[SCAN] delta-titanium hydride [Fm-3m]: volume = 7.1 Å³/atom [lab value: volume 7.25 Å³/atom (diffraction)]
[BEEF-vdW] iridium triantimonide (IrSb3) [Im-3]: volume = 26.4 Å³/atom [lab value: volume 24.76 Å³/atom (diffraction)]
[rVV10] half-Heusler ErPdBi: volume = 25.6 Å³/atom
[PBE0] sodium trihydrogen selenite (NaH3Se2O6) [P21/c]: volume = 12.7 Å³/atom